According to DFT (LDA), the (001) face of rock-salt AgCl (5.4 Å film) has an IP of 6.0 eV. In the lab, AgCl (Fm-3m) shows an ionisation energy of 6 eV (photoemission threshold).
At the PET-OMat-S (machine-learned potential) level, LiNbO3-type MnSnO3 (remark: not the ground state) shows an atomic volume of 12 Å^3/atom. In experiments on MnSnO3 (R-3), the volume is 12.02 Å³/atom (diffraction).
According to GFN1-xTB (tight binding), P substituting for Se in a sheet of NbSSe (25% P) (remark: doubtful: this method may have relaxed the cell to another structure than the given one) has a DOS near EF (about ±0.4 eV) of 0.768 states/eV per atom.
At the DFT (LDA) level, a neutral missing antimony atom (site 2 of 2) in triclinic ordered Sb2S1.5Te1.5 (space group P-1, triclinic) (30-atom cell) shows an average outward displacement of the defect's nearest neighbors of 0.008 Å and a maximum displacement of a host atom from its unrelaxed position of 0.256 Å.
According to r2SCAN+D4, the (010) face of monoclinic NaOH (6.7 Å film) has an IP of 4.4 eV.
According to r2SCAN+D3(BJ), monoclinic Hf2TiS6 (space group C2/m, monoclinic) has an atomic volume of 21 Å^3/atom.
According to PET-MAD-S 1.6 (machine-learned potential), rhombohedral ordered TlCl0.5Br0.5 (space group R-3m, rhombohedral) has an atomic volume of 35 Å^3/atom.
According to DFT-PBEsol, boron replacing carbon (site 2 of 2) in V4AlC3 MAX phase (16.7% B) has a DOS near EF (about ±0.4 eV) of 0.414 states/eV per atom.
According to DFT-PBEsol, a neutral Si vacancy in GeSiO4 (space group P21) (24-atom cell, from the pure elements) has an energy of formation of 15.4 eV.
At the HSE06@PBE level, the (11-20) face of trigonal ordered Ga0.5Al0.5Sb (space group P3m1, trigonal) (4.3 Å film) shows a calculated band gap Eg of 2.0 eV.
According to DFT-PBE, hexagonal Na4MgInPb2 (space group P-6m2, hexagonal) has an atomic volume of 31 Å^3/atom.
According to DFT-r2SCAN, monoclinic ordered In0.5Al0.5P (space group Cm, monoclinic) has an atomic volume of 23 Å^3/atom.
According to DFT (LDA), neutral nickel on the cobalt site (site 1 of 2) in orthorhombic Co3NiSi8 (space group Cmmm, orthorhombic) (24-atom cell) has an average outward displacement of the defect's nearest neighbors of 0.025 Å and a maximum displacement of a host atom from its unrelaxed position of 0.026 Å.
According to DFT-PBE, rhombohedral ordered Zr0.5Ti0.5C (space group R-3m, rhombohedral) has a DOS near EF (about ±0.4 eV) of 0.170 states/eV per atom.
According to DFT-PBE, the (11-20) face of rhombohedral LaNi2Si (space group R-3m, rhombohedral) (6.0 Å film) (remark: doubtful: it includes the strain energy of another functional's geometry) has a surface energy per unit area of 1.4 J/m².
At the DFT-r2SCAN level, the (10-10) surface of PbCdSSe (space group P63mc) (3.6 Å film) shows a surface energy per unit area of 0.3 J/m².
At the DFT-r2SCAN level, a neutral missing nitrogen atom (site 3 of 6) in trigonal ordered Ga0.5Al0.5B2N3 (space group P3m1, trigonal) (48-atom cell) shows a total spin magnetic moment of the cell of 1 μB and a highest spin moment of any atom of 0.127 μB.
According to DFT-PBEsol, orthorhombic LaZnPt4 (space group Cmmm, orthorhombic) has a DOS near EF (about ±0.4 eV) of 0.411 states/eV per atom.
At the PBE+D3(BJ) level, vanadium replacing chromium in orthorhombic CrO3 (space group Ama2, orthorhombic) (1 in 8) shows a cell parameter a of 5.776 Å, a unit-cell edge length b of 8.588 Å, a cell parameter along the c axis of 4.719 Å, a mean distance between the dopant and its 4 nearest neighbours of 1.730 Å and a ΔV_atom/V_atom of -0.619 %.
According to rev-vdW-DF2, trigonal AlGa2As3 (space group P3m1, trigonal) (remark: doubtful: it includes the strain energy of another functional's geometry) has a formation energy per atom of -0.4 eV/atom.
According to revTPSS, rhombohedral PbSnSe2 (space group R-3m, rhombohedral) (remark: doubtful: it includes the strain energy of another functional's geometry) has a formation energy per atom of -0.5 eV/atom.
At the DFT-PBEsol level, orthorhombic Ti2NbC3 (space group Immm, orthorhombic) shows a DOS near EF (about ±0.4 eV) of 0.273 states/eV per atom, a polarization-averaged intraband plasma energy of 5.250 eV, a ρ × λ (directional average) of 11.16 10⁻¹⁶ Ω m² and an excess enthalpy over a mechanical mixture of Fm-3m TiC and Fm-3m NbC of -34.48 meV atom⁻¹.
According to PET-MAD-S 1.6 (machine-learned potential), β-AlGaO3 has an atomic volume of 10 Å^3/atom.
At the revTPSS level, gallium replacing tin in beta-Sn3N4 (1 in 12) (remark: doubtful) shows a total spin magnetic moment of the cell of 0.320 μB and a highest spin moment of any atom of 0.221 μB.
According to DFT-r2SCAN, monoclinic ordered Sn0.5Ge0.5O2 (space group Pc, monoclinic) (remark: doubtful) has a hole conductivity effective mass (directional harmonic mean) of 4.717 m_e.
At the DFT-PBE level, the (11-20) face of rhombohedral NiSnAs2 (space group R3m, rhombohedral) (6.0 Å film) (remark: doubtful: the gap is so narrow that the bands may be crossed or inverted) shows a calculated band gap Eg of 0.0 eV.
At the DFT (LDA) level, tetragonal Ba2IrO4 (space group I4/mmm, tetragonal) shows a cell parameter a of 3.946 Å, a cell parameter along the c axis of 13.06 Å, a crystallographic density Dx of 8.669 g/cm3, a mean nearest-neighbor separation of 2.168 Å and a minimum nearest-neighbour distance of 1.973 Å. Measurements on it find a = 4.03, c = 13.333 Å (K2NiF4-type layered perovskite, tetragonal).
According to DFT-PBE, a neutral N vacancy (next to 1 Al) in InAlN2 (space group R3m) (28-atom cell, from the pure elements) has an energy of formation of 1.6 eV.
According to PBE+D3(BJ), 1T-PtSe2 (space group P-3m1) has a cell parameter a of 3.773 Å, a cell parameter along the c axis of 4.806 Å, a crystallographic density Dx of 9.894 g/cm3, a mean nearest-neighbor separation of 2.526 Å and an average interlayer spacing of 4.806 Å. Experimentally, PtSe2 (P-3m1) has a = 3.72, c = 5.06 Å (CdI2 type (C6)) and a density of 9.53 g/cm³.
At the DFT-PBE level, the (10-10) surface of MgZnSe2 (space group P63mc) (7.2 Å film) shows a calculated band gap Eg of 1.9 eV.
At the PBE+D3(BJ) level, the (11-20) surface of Ca2SbBr (space group P-6m2) (7.9 Å film) shows an E_vac − E_CBM of 2.7 eV.
According to DFT-PBEsol, the neutral hydrogen interstitial in calcite-type GaBO3 (40-atom cell, from the pure elements) has an energy of formation of 2.9 eV.